First-principles data

Experimentally, unstrained SnS (orthorhombic layered Pmcn, Pnma) has a smallest direct gap of 1.29 eV (300 K, polarised photoluminescence). We ran DFT-LDA on SnS (tin monosulfide) [Pnma, no. 62] (-1.5% biaxial strain in the (100) plane) (remark: doubtful: the gap is so narrow that the bands may be crossed or inverted) and found that its calculated minimum direct energy gap is 0.766 eV.